According to r2SCANh, LiCuBeS2 (P3m1) has an atomic volume of 15 Å^3/atom.
According to r2SCAN+rVV10, Tl2Hg3Se4 (C2/c) has an atomic volume of 28 Å^3/atom. As measured, Tl2Hg3Se4 (C2/c) has a volume of 27.26 Å³/atom (293 K, diffraction).
According to PBE, V<sub>3</sub>Te<sub>4</sub> (C2/m) has an atomic volume of 23 Å^3/atom. In the lab, it shows a volume of 22.29 Å³/atom (diffraction).
At the r2SCAN+rVV10 level, CdNi(CN)<sub>2</sub> (Cm) shows an atomic volume of 14 Å^3/atom.
At the PBE level, Cs<sub>2</sub>RbLaF<sub>6</sub> (Fm-3m) shows an atomic volume of 26 Å^3/atom.
At the r2SCAN level, CaMg<sub>2</sub> (Fd-3m) shows an atomic volume of 28 Å^3/atom. When CaMg2 (P63/mmc) is measured, the volume is 28.62 Å³/atom (diffraction).
According to r2SCAN, B<sub>5</sub>P<sub>3</sub>S<sub>3</sub> (Pmm2) has an atomic volume of 13 Å^3/atom.
According to r2SCAN, Sc<sub>3</sub>RhPd<sub>2</sub>Al<sub>3</sub> (P-62m) has an atomic volume of 17 Å^3/atom.
According to r2SCANh, 4H-silicon carbide has an atomic volume of 10 Å^3/atom. In experiments on SiC (24-layer polytype, R3m), the volume is 10.37 Å³/atom (diffraction).
At the r2SCAN+rVV10 level, Ta<sub>2</sub>W<sub>6</sub>HgBi (P4/nmm) shows an atomic volume of 19 Å^3/atom.
At the r2SCAN level, Na<sub>3</sub>Ni<sub>2</sub>OsO<sub>6</sub> (C2/m) shows an atomic volume of 11 Å^3/atom.
According to r2SCAN+rVV10, 1T-niobium ditelluride (P-3m1) (spin polarisation off) has an atomic volume of 27 Å^3/atom. In the lab, NbTe2 (C2/m) shows a volume of 26.20 Å³/atom (diffraction).
According to r2SCAN, ThCoNi<sub>4</sub> (Amm2) has an atomic volume of 14 Å^3/atom.
At the r2SCAN level, SrAg<sub>6</sub>O<sub>8</sub> (Pm-3) shows an atomic volume of 14 Å^3/atom.
According to r2SCAN, HgMn(SeCN)4 (I-4) has an atomic volume of 23 Å^3/atom. Experiment gives HgMn(SeCN)4 (I-4) a volume of 21.46 Å³/atom (295 K, diffraction).
At the r2SCAN+U level, Ni<sub>2</sub>ScMoO<sub>6</sub> (P1) shows an atomic volume of 11 Å^3/atom.